First-principles data

| compound | symmetry | case | functional | remark | result | experiment |
|---|---|---|---|---|---|---|
| Mn2NdSi2 | I4/mmm | +2.25% uniaxial strain along [110], other dimensions held | PBEsol+U | - | net spin moment 1.30 Bohr magnetons per atom | unstrained Mn2NdSi2 (ThCr2Si2 type, I4/mmm): saturation moment per atom = 1.03 μB (powder, 4.2 K, at 20 kOe, Faraday method) |
| α-GeTe | R3m | -0.8% biaxial strain in the (0001) plane | PBEsol | without LO-TO splitting | highest phonon wavenumber at q = 0 (without LO–TO splitting) 128 cm⁻¹ | unstrained GeTe (rhombohedral ferroelectric, R3m): highest zone-centre phonon = 127 cm⁻¹ (Raman scattering) |
| Ge4SSe3 | Pmm2 | - | LDA | - | computed min. direct gap 0.645 eV | - |
| Li2NiAlO4 | C2/m | - | PBEsol | - | unit-cell parameter a 9.618 Å; lattice parameter b 2.842 Å; lattice parameter c 4.854 Å; ρ_calc 4.161 g/cm3; mean NN distance 1.938 Å; interaxial angle β in the conventional cell 100.3 deg | - |